crystal; symmetry; observed; theory; remark; result
Fe3Se4; C2/m; volume 17.70 Å³/atom (diffraction); DFT-r2SCAN; -; volume per atom 20.6 Å3/atom
WTiMgO6; P3; -; DFT-r2SCAN; -; ΔEf -2.76 eV per atom
SrYCuFeO5; P4mm; -; r2SCAN+U; -; computed minimum direct energy gap 1.31 eV
NiSc2Ca; P4/nmm; -; DFT-r2SCAN; the magnetic order is undecided; total magnetic moment per atom 0.26 μB per atom